Simulation summary

BiNSe2F6 (Cmmm, #65) by rev-vdW-DF2 (remark: doubtful: two programs disagree under rev-vdW-DF2) => average volume per atom 18.6 A^3/atom
Sc2TiAs3 (I4/mmm, #139) by PET-OMat-S (machine-learned potential) => wavenumber of the lowest-lying optical phonon at the Brillouin zone centre (negative if imaginary) 90.29 cm⁻¹
zircon-type ScVO4 (I41/amd, #141), [001] axis strained uniaxially by -1.2% by DFT-PBEsol => threshold energy for strong absorption (10 per micrometer) 3.551 eV, reflectivity at 589 nm 19.35 %, index of refraction at 589 nm 2.571, extinction coefficient κ (λ = 589 nm) 0.000, index of refraction at 193 nm 2.652, extinction coefficient κ (λ = 193 nm) 1.745
Cd3Hg2ZnTe6 (P3m1, #156), (0001) biaxial strain, ε = +0.8% by hybrid DFT (HSE06) => computed lowest direct bandgap 0.746 eV, energy relative to the unstrained structure 0.878 meV/atom, average in-plane stress (tensile positive) 0.598 GPa
C5H6N2O4 (P-1), at 3 GPa by r²SCAN+D3(BJ) => average volume per atom 8.1 A^3/atom [lab value: C5H6N2O4 (P-1) at ambient pressure: volume = 9.88 Å³/atom (293 K, diffraction)]
V5Ni (P63/mmc, #194), +3.6% shear, axes [1-100] and [0001] by DFT-PBEsol => density of states within about 0.4 eV of the Fermi energy 1.188 states/eV per atom, energy relative to the unstrained structure 3.642 meV/atom, shear stress τ 2.563 GPa
Zr2Ir3CuSi4 (P-4m2, #115) by HSEsol => density of states within about 0.2 eV of the Fermi energy 0.317 states/eV per atom
β-CrPO4, magnetic moments reversed on every other (110) plane by WC => magnetic moment 0.00 Bohr magnetons per atom
Mo2SnS2Se4 (P3m1, #156) by hybrid DFT (HSE06) (remark: doubtful: the gap is so narrow that the bands may be inverted) => electron effective mass 0.65 m₀
VPtS3Se (Pm, #6), using the SnPtS3Se cell parameters by r²SCAN+rVV10 => index of refraction at 193 nm 1.320, extinction coefficient κ (λ = 193 nm) 1.286
Zr2CoNiSi2 (R-3m) by DFT-PBEsol => wavenumber of the lowest-lying optical phonon at the Brillouin zone centre (negative if imaginary) 110.1 cm⁻¹
MgInB4 (P6/mmm, #191) by PET-MAD-S 1.6 (machine-learned potential) (remark: doubtful: it relaxed to a cell whose proportions differ from the given one's by over 8%) => formation energy 0.14 eV/atom
Pd6Se (R-3m, #166) by GFN1-xTB (tight binding) => average volume per atom 15.7 A^3/atom
Br (Cmce, #64) by r²SCANh => computed E_g 2.68 eV
Pb2Hf2ZrO8 (C2/m, #12) by HSE06+BSE => reflectivity at 589 nm 15.97 %, index of refraction at 589 nm 2.331
Ti3Co2Si3 (Cmcm, #63) by DFT-PBEsol => average volume per atom 13.3 A^3/atom
HfIr5In4 (P4/mmm) by PET-OMat-S (machine-learned potential) => formation energy -0.27 eV/atom
ordered GeS1.5Se0.5, 2D slab by DFT-PBEsol => ionization potential 5.75 eV
C16H8Br8GaS4Se8 (C2/c), -0.5% uniaxial strain along [001] by DFT (LDA) => density of states within about 0.4 eV of the Fermi energy 0.072 states/eV per atom
Ti2Ag (I4/mmm, #139) by r²SCAN+D3(BJ) => average volume per atom 16.7 A^3/atom
Cr3GaC2 (P63/mmc), +0.5% uniaxial strain along [11-20] by hybrid DFT (HSE06) => magnetic moment 1.05 Bohr magnetons per atom
Rb4NaLiB2P4 (Cm) by evGW0@r²SCAN => computed E_g 3.16 eV
Mg3Cd2ZnSe6 (P3m1) by MACE-MPA-0+D3(BJ) (machine-learned potential) => average volume per atom 26.5 A^3/atom
In4B2P5Sb (P3m1, #156) by hybrid DFT (HSE06) => computed E_g 0.00 eV